PBE gives TiMo in Cmmm (at 16 GPa) a V/N of 14.7 Å3/atom.
MACE-MPA-0 (machine-learned potential) predicts that ordered Ca$_{0.5}$Sr$_{0.5}$TiO$_3$ in P4mm has a V/N of 12.2 Å3/atom.
HSE06@PBE predicts that SnGe3Se4 in Pm has a theoretical lowest direct band-gap energy E$_{dir}$ of 1.328 eV.
Experiment gives unstrained BaAl2Si2 (Pnma) a volume of 23.12 Å³/atom (10 K, diffraction). PBE predicts that BaAl$_2$Si$_2$ in Pnma (-0.75% isotropic strain within the (001) plane) has a V/N of 23.2 Å3/atom.
PBE gives La$_5$Sb$_3$ in P6$_3$/mcm a V/N of 33.1 Å3/atom.
rSCAN gives PbHgSeTe in R3m a V/N of 38.3 Å3/atom.
PBE gives AlInO$_3$ in R3c (remark: doubtful) a hole effective mass m$_h$* harmonically averaged over directions of 2.648 m0.
Experiment gives unstrained LuOI (P4/nmm) a volume of 22.80 Å³/atom (293 K, diffraction). PBE+D3(BJ) predicts that lutetium oxyiodide in P4/nmm (-1% isotropic strain within the (001) plane) has a V/N of 22.2 Å3/atom.
RPBE gives Sr2SnTiO6 in Fm-3m a theoretical bandgap of 3.21 eV.
LDA gives NaAgSe in P4/nmm (+0.75% isotropic strain within the (001) plane) a strain component in the direction normal to (001) of -0.686 %.
LAK predicts that Ag$_5$FCl$_4$ in I4/mmm (lattice parameters set to Ag$_5$FBr$_4$ values) has a theoretical bandgap of 1.06 eV.
PBEsol predicts that SnSi$_6$Ge$_7$ in R3 (+0.8% isotropic strain within the (0001) plane) has a strain-induced change in total energy of 1.510 meV atom⁻¹ and a mean in-plane stress (negative in compression) of 1.394 GPa.
r2SCAN gives ordered Hf$_{0.5}$Ti$_{0.5}$VSi$_2$ in Pm a heat of formation of -0.56 eV atom⁻¹.
PBEsol predicts that ordered PbHf$_{0.5}$Ti$_{0.5}$O$_3$ in P4/mmm has a unit cell dimension a of 4.040 Å, a lattice constant c of 7.991 Å, a crystal density of 9.379 g/cm³, a mean NN distance of 2.137 Å and a minimum distance from Pb to any other atom of 2.771 Å.
WC gives TiGeSi in C2/c a DOS near E$_F$ (about ±0.2 eV) of 0.364 states/eV per atom.
PET-OMAD-S (machine-learned potential) predicts that Sn$_4$Ge$_3$Si$_5$ in Cm (remark: without LO-TO splitting) has a highest phonon wavenumber at q = 0 (without LO–TO splitting) of 465 cm⁻¹.